AlB2-type HfB$_{2}$ / vdW-DF-cx / ρ$_{0}$ × λ (∥ c) 23.68 10⁻¹⁶ Ω m²
K1 Nb1 O2 in P6$_{3}$/mmc, no. 194 / LDA / elastic tensor component C$_{13}$ 66.80 GPa / elastic tensor component C$_{33}$ 325.5 GPa / elastic tensor component C$_{44}$ 84.65 GPa / isotropic Poisson ratio (VRH) 0.240 / longitudinal acoustic velocity (polycrystalline average) 7.380 km/s / shear sound speed (polycrystalline) 4.318 km/s
ordered Al$_{0.5}$In$_{0.5}$P in P$\bar{4}$m2, no. 115 / GGA-PBE / volume per atom 23 Å^3/atom
As1 B2 Sb1 in R3m, no. 160, P = 8 GPa / GW (G0W0 from PBE) / calculated minimum direct energy gap 2.468 eV
ordered Si$_{0.5}$Ge$_{0.5}$ in P3m1, no. 156 / PET-OMAD-S (machine-learned potential) / elastic tensor component C$_{44}$ 40.40 GPa / isotropic Poisson ratio (VRH) 0.250 / Vickers hardness (empirical model) 6.882 GPa / longitudinal acoustic velocity (polycrystalline average) 5.893 km/s / shear sound speed (polycrystalline) 3.401 km/s / θ$_{D}$ from elastic constants 406.0 K
Ba4 O3 S1 in Pm$\bar{3}$m, no. 221 / HSE06@PBE / calculated energy band gap 3.2 eV
Si5 Sn1 in I$\bar{4}$m2, no. 119, under biaxial strain of +3% in the (001) plane / LAK / energy relative to the unstrained structure 19.60 meV atom⁻¹ / avg. in-plane stress (+ = tension) 4.444 GPa
CdO in Fm-3m, +2.4% uniaxial strain along [111] / r²SCAN (remark: doubtful: the gap is so narrow that the bands may be crossed or inverted) / calculated minimum direct energy gap 1.335 eV; vs experiment: unstrained CdO (Fm-3m): smallest direct gap 2.28 eV (100 K, thermoreflectance)